Computed values

CdPSe₂S, point defect Sb_Se in a sheet, 1 in 12
functional: DFT-PBEsol
remark: doubtful
substitution energy: 1.5 eV

Ni₇Fe₃(100) surface (C2/m), 12.4 Å film
functional: DFT-PBEsol
theoretical band gap: 0.0 eV

Ag₂GeS₂Te (Imm2)
functional: HISS
mean electron effective mass: 0.17 m_e

Pd₅NiCo₂ (P2/m)
functional: DFT-PBEsol
net magnetic moment: 0.8 μB/atom

PtIrRaO₆ (P312)
functional: DFT-HSE06
theoretical band gap: 1.0 eV

Hg₂Cd₂MgTe₅ (R3m)
functional: DFT-PBEsol
volume: 34 Å³/atom

CuBC₄N₄ (P4̄3m), point defect Cd_B, 1 in 4
functional: DFT-r2SCAN
theoretical widest gap near the Fermi level: 3.143 eV
theoretical gap between filled and empty levels: 0.000 eV

SnFeMnTa(110) surface (F4̄3m), 12.9 Å film
functional: MS1
theoretical band gap: 0.0 eV

Ni3B (I-4), (100) surface, 8.3 Å film
functional: SOGGA
density of states within about 0.2 eV of the Fermi level: 0.879 states/eV per atom

AgNa₂SbCl₆ (R3), point defect Mn_Ag, 1 in 4
functional: DFT-HSE06
substitution energy: -0.3 eV

PdZr₂Sb₃ (P4̄m2), neutral point defect Va_Pd, 24-atom cell
functional: DFT-PBEsol
density of states within about 0.4 eV of the Fermi level: 0.536 states/eV per atom

BiSnAg (I4mm)
functional: DFT-PBEsol
lattice constant a: 3.359 Å
lattice constant c: 12.95 Å
density: 9.899 g/cm³
mean distance to the nearest neighbour: 3.030 Å
shortest distance between two atoms: 2.989 Å

ZrHf₄S₆Se₄ (P3m1), neutral point defect Zr_Hf (site 2 of 4), 45-atom cell, from the pure elements
functional: rVV10
formation energy: 0.0 eV

MgB₇ (C2/m)
functional: DFT-r2SCAN
theoretical widest gap near the Fermi level: 1.715 eV
theoretical gap between filled and empty levels: 1.715 eV
measured: MgB7 (Imma): band gap = 1.9 eV (single crystal, UV-vis spectroscopy)

In4GaTe5 (Immm)
functional: DFT-HSE06
remark: doubtful
density of states within about 0.2 eV of the Fermi level: 0.399 states/eV per atom

BaCu2P2 (I4/mmm)
functional: MACE-MPA-0 (machine-learned potential)
bulk modulus: 58 GPa